Simulation summary

compound  symmetry  system  functional  remark  result  expt.
Zr<sub>2</sub>Nb<sub>3</sub>Fe  R-3m  -  HSE12s  -  density of states within about 0.4 eV of the Fermi level 0.646 states/eV per atom  -
NbMo<sub>2</sub>Se<sub>4</sub>Te<sub>2</sub>  -  substitutional chromium impurity at the molybdenum site (Cr<sub>Mo</sub>) (next to 6 Se) in a sheet, on 1 of 6 sublattice sites  N12  doubtful: it includes the strain energy of another functional's geometry  substitution energy 0.77 eV  -
tetragonal yttrium disilicide (110)  -  11.1 Å thick layer  r2SCAN meta-GGA  -  surface energy 0.75 J/m²  -
CaPdAgZn (11-20)  R3m  8.8 Å thick layer  HSE06 hybrid DFT  -  calculated band gap 0.00 eV  -
2H-LiNbS2  P63/mmc  -  r2SCAN meta-GGA  doubtful  mean electron mass 0.70 electron masses  -
IrCuO<sub>4</sub>  I4<sub>1</sub>md  neutral iridium vacancy (V<sub>Ir</sub>), 24-site supercell  PBEsol+DMFT  -  largest lasting moment of a d shell in the paramagnet 0.072 μB; largest instantaneous moment of a d shell 0.859 μB  -
D022 tantalum trialuminide  I4/mmm  substitutional lanthanum impurity at the tantalum site (La<sub>Ta</sub>), on 1 of 9 sublattice sites  DFT (PBEsol)  -  substitution energy 1.78 eV  -
In<sub>4</sub>AgAu<sub>7</sub>Bi<sub>2</sub>Sb<sub>2</sub>  Cm  -  optB88-vdW  -  density of states within about 0.4 eV of the Fermi level 0.392 states/eV per atom  -
ordered Ta<sub>0.5</sub>Nb<sub>0.5</sub>Ru<sub>2</sub>Co  P4/mmm  neutral tantalum vacancy (V<sub>Ta</sub>), pure-element reservoirs, 32-atom supercell  r2SCAN+rVV10  doubtful: it includes the strain energy of another functional's geometry  defect formation energy 4.99 eV  -
Mg4Zn3O7  Imm2  -  MS1  -  calculated widest gap near the Fermi level 2.631 eV; calculated gap between filled and empty levels 2.631 eV  -
SrAl<sub>2</sub>H<sub>2</sub> (11-20)  P-3m1  9.0 Å thick layer  r2SCAN meta-GGA  -  work function 3.74 eV  -
LaAuO<sub>3</sub>  P2<sub>1</sub>/m  -  r2SCAN meta-GGA  -  volume 15.8 Å³ per atom  LaAuO3 (Pbcm): volume 15.02 Å³/atom (diffraction)